First-principles data

* Ba3Bi2O7 (I4/mmm), +2% biaxial strain in the (001) plane: WC N(E) within ~0.4 eV of E_F 0.153 states/eV per atom
* C4H12F4O2Se2Sn2 (P-1): MACE-MPA-0+D3(BJ) (machine-learned potential) (remark: without LO-TO splitting) ω_max(Γ) 3094 cm^-1
* Sn3P4 (P-43m): vdW-DF3-opt2 average volume per atom 24.9 Å³ per atom
* Cu3AuSn6 (R-3m), on the lattice of Pd3AuSn6: HSE06 N(E) within ~0.2 eV of E_F 0.383 states/eV per atom
* orthorhombic BeTl2SiTe4 (Fmm2, No. 42): PBEsol E_form -0.19 eV/atom
* 3R graphite (C), -1% strain applied along the [0001] axis: r2SCAN+rVV10 average volume per atom 8.6 Å³ per atom [experiment: unstrained C (R-3m): volume 8.74 Å³/atom (diffraction)]
* tetragonal K2TlScCl6 (P4/mmm, No. 123): rev-vdW-DF2 average volume per atom 32.6 Å³ per atom
* orthorhombic Nb6MoPd (Cmmm, No. 65): rev-vdW-DF2 N(E) within ~0.4 eV of E_F 0.854 states/eV per atom